tetragonal strontium thioaluminate (I422), +0.8% biaxial strain parallel to (110)
functional: PBEsol+D3(BJ)
volume: 22.1 Å³ per atom

orthorhombic Ti3MoW2Ge2Si (Amm2)
functional: r2SCAN-L
volume: 15.5 Å³ per atom

Li10N3Br (P-6m2), +2% biaxial strain in the (0001) plane
functional: r²SCAN
volume: 13.4 Å³ per atom

tetragonal CuAl2PSe2 (I-4m2)
functional: r²SCAN
volume: 21.2 Å³ per atom

cubic Cs2AgIrCl6 (Fm-3m)
functional: vdW-DF-cx
volume: 25.4 Å³ per atom

BaSrTe2O6 (R-3)
functional: GGA-PBEsol
volume: 19.0 Å³ per atom

orthorhombic PdCd2Au (Fmmm)
functional: r²SCAN
volume: 17.8 Å³ per atom

cubic Ba6ZrS8 (Fm-3m)
functional: optB88-vdW
volume: 33.6 Å³ per atom

triclinic lithium cadmium borate (P-1)
functional: GGA-PBEsol
volume: 10.9 Å³ per atom
experiment: volume 10.99 Å³/atom (diffraction)

HgMg3STe3 (Amm2)
functional: r2SCAN+rVV10
volume: 30.9 Å³ per atom

carbon dioxide-I, 6 GPa
functional: rVV10
volume: 11.0 Å³ per atom
experiment: CO2 (Pa-3) at ambient pressure: volume 14.82 Å³/atom (150 K, diffraction)

chalcopyrite zinc silicon nitride, +1% biaxial strain parallel to (110)
functional: PET-MAD-S 1.6 (machine-learned potential)
volume: 10.4 Å³ per atom

hexagonal SiSn (P63mc), -0.5% biaxial strain parallel to (0001)
functional: r²SCAN
volume: 27.0 Å³ per atom

niobium germanium carbide MAX phase
functional: GGA-PBEsol
volume: 14.1 Å³ per atom

monoclinic Sc4SiGe3 (Cm)
functional: r²SCAN
volume: 18.8 Å³ per atom

tetragonal Ca2IrInN (P4/mmm)
functional: HISS
volume: 20.0 Å³ per atom